Computed values

At the GGA-PBEsol level, alpha-MoB2 in P6/mmm (at 15 GPa) (remark: without LO-TO splitting) shows a highest optical phonon frequency at Γ of 903 cm^-1. In experiments on CaMoO4 (I41/a), the highest zone-centre phonon is 877 cm⁻¹ (Raman spectroscopy). At the GGA-PBEsol level, tetragonal calcium molybdate (CaMoO4) in I4_1/amd (remark: without LO-TO splitting) shows a highest optical phonon frequency at Γ of 926 cm^-1. At the PET-OMat-S (machine-learned potential) level, cubic ScCu in Pm-3m (on the lattice of YCu) (remark: without LO-TO splitting) shows a highest optical phonon frequency at Γ of 119 cm^-1. At the GGA-PBEsol level, rocksalt rubidium hydride in Fm-3m (remark: without LO-TO splitting) shows a highest optical phonon frequency at Γ of 434 cm^-1.